Simulation summary

At the DFT-r2SCAN level, a 2D slab of LaTe2I2 shows a reciprocal of the direction-averaged inverse hole effective mass of 3.709 mₑ.
At the PET-OMAD-S (machine-learned potential) level, InAgAu [F-43m] shows a ΔEf of -0.04 eV atom⁻¹.
According to DFT-PBE, Nb4Zr2C3N3 [P3m1] has a ΔEf of -0.99 eV atom⁻¹.
According to revPBE, Cd2SrSb2 [P-3m1] (in the unit cell of SrZn2Sb2) has a theoretical energy band gap of 0.54 eV.
According to DFT-r2SCAN, Al6P4SbAs [Cm] (remark: without LO-TO splitting) has an ω_max(Γ) of 439 cm⁻¹.
According to RPBE, TiLaNO2 [Pmma] has a theoretical energy band gap of 0.87 eV.
At the mBJ level, CSiO4 [Imm2] (at p = 7.5 GPa) shows an average electron effective mass of 0.98 mₑ.
At the DFT (LDA) level, VPBr [P-6m2] (remark: doubtful) shows an average DOS within approximately ±0.2 eV of the Fermi level of 0.627 states/eV per atom.
At the MACE-MPA-0 (machine-learned potential) level, NbTaN2 [Pmm2] (shear strain of +1.5% between the [100] and [001] directions) shows a strain energy of 0.985 meV/atom and a stress in shear of 1.932 GPa.
At the DFT-r2SCAN level, BiHgBa [P6_3/mmc] (at p = 1 GPa) shows a lattice constant a of 5.312 Å, a cell parameter along the c axis of 8.494 Å, a crystallographic density Dx of 8.752 g cm⁻³, an average nearest-neighbor distance of 3.288 Å and an average Hg-site bond length (3 nearest neighbors) of 3.067 Å.
According to PET-OMat-S (machine-learned potential), C11b WSi2 (under biaxial strain of -1.5% in the (001) plane) (remark: without LO-TO splitting) has an ω_max(Γ) of 430 cm⁻¹. Experimentally, WSi2 (I4/mmm) has a highest zone-centre phonon of 450 cm⁻¹ (film, Raman scattering).
According to DFT-PBE, Al8V4Tm [I4/mmm] has a lattice constant a of 9.064 Å and a cell parameter along the c axis of 5.233 Å.
At the MACE-MPA-0 (machine-learned potential) level, SnHfPb2O6 [I4/m] shows an average volume per atom of 14.1 A^3/atom.
According to MACE-MPA-0 (machine-learned potential), rock-salt BAs has a speed of sound (longitudinal, polycrystalline) of 6.748 km s⁻¹, a polycrystalline shear wave velocity of 3.815 km s⁻¹ and a Debye temperature from elastic constants of 541.6 K. Experimentally, BAs (zincblende, F-43m) has a Debye temperature of 800 K.
At the DFT-PBE level, TiZrO4 [Cmmm] (under biaxial strain of +1% in the (001) plane) shows a theoretical energy band gap of 2.05 eV. Experimentally, unstrained TiZrO4 (alloy, Pbcn) has a band gap of 3.65 eV (diffuse reflectance at room temperature).
At the PET-OMat-S (machine-learned potential) level, Si2CGe [I-42d] (remark: without LO-TO splitting) shows an ω_max(Γ) of 683 cm⁻¹.